Compound  Space group  Theory  a-axis length [Å]  c [Å]  expt.
CuErSi  P6$_3$/mmc  DFT-PBEsol  4.090  7.390  a = 4.129, c = 7.299 Å